crystal	space group	case	theory	remark	result	expt.
La3Ti2CoO9	P4/mmm	at 16 GPa	DFT-LDA	-	calculated band-gap energy 0.00 eV	-
ZnCdGeSiO6	R3	ε = +3% along [0001], all other strain components zero	DFT (r2SCAN)	-	calculated band-gap energy 2.94 eV	-
Ba2OI2	Ibam	-0.75% biaxial strain in the (001) plane	PET-MAD-S 1.6 (machine-learned potential)	-	mean atomic volume 35.9 Å³ per atom	-
ZrPtSi	Pnma	(001)-plane biaxial strain: +2.25%	PET-OMAD-S (machine-learned potential)	-	strain-induced change in total energy 15.25 meV atom⁻¹; average in-plane normal stress (+ tensile, − compressive) 6.540 GPa	-
Sb2Se2Te	R-3m	-	PBE0@PBE	-	calculated lowest direct bandgap 0.856 eV	-
Ge2Ga2Se5	P-3m1	-	MACE-MPA-0 (machine-learned potential)	doubtful: it includes the strain energy of another functional's geometry	formation energy per atom -0.35 eV per atom	-
Be2Y2MnO7	P-42_1m	-	PBE+U	-	mean atomic volume 11.1 Å³ per atom	-
TiSnO4	Pnc2	-	DFT (PBE)	-	mean atomic volume 11.5 Å³ per atom	-
InScO3	P3m1	-	DFT (PBEsol)	-	lowest optical phonon frequency at Γ (imaginary shown as negative) 134.3 cm^-1; direction-averaged optical dielectric constant 5.183; direction-averaged n(0) 2.277; ne − no -0.099	-
LiCdIn2	F-43m	-	DFT (PBEsol)	-	mean atomic volume 22.0 Å³ per atom	-
ZrNbN2	Imma	ε = +1% along [100], all other strain components zero	DFT (r2SCAN)	-	N(E) within ~0.4 eV of EF 0.391 states/eV per atom; strain-induced change in total energy 1.566 meV atom⁻¹; uniaxial normal stress (compression negative) 4.726 GPa	-
SrPbHf2O6	P4/mmm	-	SevenNet-l3i5 (machine-learned potential)	-	mean atomic volume 14.3 Å³ per atom	-
CdSnS2	P-6m2	-	rev-vdW-DF2	-	formation energy per atom -0.37 eV per atom	-
CdHg3Zn2Te6	P3m1	-	Stillinger-Weber (force field)	-	elastic stiffness c44 13.82 GPa; polycrystalline Poisson's ratio ν (Hill average) 0.337; polycrystalline P-wave velocity 3.141 km/s; polycrystalline shear wave velocity 1.559 km/s; elastic-constant Debye temperature TD 164.4 K	-
PdSe2	Pa-3	+1.6% biaxial strain in the (111) plane	DFT (PBE)	-	calculated band-gap energy 0.00 eV	unstrained PdSe2 (layered pentagonal, Pbca): band gap = 0.5 eV (optical transmission and reflection)
HgZnSe2	R3m	-	PBEsol0	-	calculated lowest direct bandgap 1.411 eV	-